{"compound": "cadmium lead telluride (CdPbTe2)", "space_group": "R-3m, No. 166", "method": "DFT (PBEsol)", "average volume per atom [Å3/atom]": 30.1}
{"compound": "ordered Zr0.25Ti0.75Si", "space_group": "Cm, No. 8", "system": "+2% uniaxial strain along [100]", "method": "r2SCAN+D3(BJ)", "density of electronic states g(E) within roughly 0.2 eV on either side of the Fermi level [states/eV per atom]": 0.347, "strain energy [meV atom⁻¹]": 3.173, "longitudinal stress in uniaxial tension (+) or compression (−) [GPa]": 3.364}
{"compound": "Mo-Ni compound MoNi4", "space_group": "I4/m, No. 87", "system": "-1.5% biaxial strain in the (001) plane", "method": "DFT (PBEsol)", "lowest optical-branch frequency at the BZ center (negative for an imaginary mode) [1/cm]": 209.3}
{"compound": "hafnium palladium copper silicide (HfPdCuSi2)", "space_group": "I-4m2, No. 119", "method": "DFT (PBEsol)", "average volume per atom [Å3/atom]": 14.6}
{"compound": "AsSe3S2F", "space_group": "P1, No. 1", "method": "rVV10", "effective mass of electrons [mₑ]": 0.60}
{"compound": "beryllium magnesium tin arsenide (BeMgSn2As4)", "space_group": "I-42m, No. 121", "method": "DFT (PBEsol)", "formation energy [eV atom⁻¹]": -0.20}
{"compound": "thallium lithium copper bromide (TlLiCu2Br4)", "space_group": "I222, No. 23", "method": "DFT (r2SCAN)", "formation energy [eV atom⁻¹]": -0.93}
{"compound": "γ-Ge3N4", "system": "at 5 GPa", "method": "TM", "average volume per atom [Å3/atom]": 9.8}
{"compound": "V3Ni2", "space_group": "I4/mmm", "system": "+1% uniaxial strain along [001]", "method": "MEAM (force field)", "strain energy [meV atom⁻¹]": 1.013, "longitudinal stress in uniaxial tension (+) or compression (−) [GPa]": 2.572}
{"compound": "CsRb2K2H5", "space_group": "C2/m", "method": "DFT (r2SCAN)", "remark": "doubtful", "directional harmonic mean hole mass ⟨1/m_h*⟩⁻¹ [mₑ]": 0.988}
{"compound": "scheelite ZrGeO4", "system": "+0.8% biaxial strain in the (100) plane", "method": "DFT (PBEsol)", "strain energy [meV atom⁻¹]": 1.505, "average in-plane stress (tensile positive) [GPa]": 2.862}
{"compound": "Al2CO", "space_group": "R-3m, No. 166", "system": "+2.25% biaxial strain in the (10-10) plane", "method": "DFT (PBEsol)", "computed min. direct gap [eV]": 0.294}
{"compound": "cubic antiperovskite Mg3NSb", "system": "-0.8% biaxial strain in the (001) plane", "method": "hybrid DFT (HSE06)", "computed min. direct gap [eV]": 1.506, "expt.": "Mg3NSb (Pm-3m): smallest direct gap 1.3 eV (film, 295 K, optical absorption onset)"}
{"compound": "Ba-Cd-Sn compound BaCdSn", "space_group": "P6_3/mmc, No. 194", "method": "DFT (PBEsol)", "density of electronic states g(E) within roughly 0.2 eV on either side of the Fermi level [states/eV per atom]": 0.173, "arithmetic mean of the Voigt and Reuss shear moduli [GPa]": 23.37, "E_Hill [GPa]": 57.05, "C11 [GPa]": 89.76, "C12 [GPa]": 24.09, "C13 [GPa]": 24.21}
{"compound": "thallium lithium yttrium iodide (Tl2LiYI6)", "space_group": "Fm-3m, No. 225", "method": "N12", "formation energy [eV atom⁻¹]": -0.94}
{"compound": "rubidium potassium zinc phosphide (RbKZn2P2)", "space_group": "P-3m1, No. 164", "method": "WC", "directional harmonic mean hole mass ⟨1/m_h*⟩⁻¹ [mₑ]": 0.183}
{"compound": "calcium indium oxide (Ca3InO)", "space_group": "Pm-3m, No. 221", "method": "DFT (PBEsol)", "lowest optical-branch frequency at the BZ center (negative for an imaginary mode) [1/cm]": 116.7, "dimensionless electron–phonon coupling λ_el-ph": 0.390, "mean free path of electrons at 300 K [nm]": 4.643}
{"compound": "Mg-Rh-Al compound Mg3Rh4Al", "space_group": "P4/mmm, No. 123", "method": "mBEEF", "formation energy [eV atom⁻¹]": -0.78}
{"compound": "KCuSe", "space_group": "Cmcm", "system": "on the lattice of KCuS", "method": "r2SCAN+D3(BJ)-ATM", "remark": "without LO-TO splitting", "ω_max(Γ) [1/cm]": 341}
{"compound": "ordered In1.5Al0.5Se3", "space_group": "Cm, No. 8", "method": "r2SCAN+D3(BJ)", "lattice parameter a [Å]": 6.876, "cell parameter along the b axis [Å]": 3.922, "length of lattice vector c [Å]": 19.30, "density ρ [g/cm3]": 5.429, "mean distance to the closest neighbouring atom [Å]": 2.553, "β angle of the conventional unit cell [deg]": 96.69}
{"compound": "Au-In compound AuIn2", "space_group": "I4/mcm, No. 140", "method": "optB86b-vdW", "density of electronic states g(E) within roughly 0.2 eV on either side of the Fermi level [states/eV per atom]": 0.374}
{"compound": "Sr2La2Ag2Se3S3", "space_group": "Cm, No. 8", "method": "PBEsol+D3(BJ)", "remark": "doubtful", "directional harmonic mean hole mass ⟨1/m_h*⟩⁻¹ [mₑ]": 0.519}
{"compound": "Ca4SeSF4", "space_group": "C2/m, No. 12", "method": "DFT (r2SCAN)", "density ρ [g/cm3]": 3.231, "mean distance to the closest neighbouring atom [Å]": 2.432, "lattice parameter a [Å]": 14.82, "cell parameter along the b axis [Å]": 3.959, "length of lattice vector c [Å]": 6.861, "β angle of the conventional unit cell [deg]": 117.6}
{"compound": "sodium nitride (NaN3)", "space_group": "I4/mcm, No. 140", "method": "DFT (PBEsol)", "static relative permittivity": 7.8, "expt.": "NaN3 (R-3m): static permittivity 6.4"}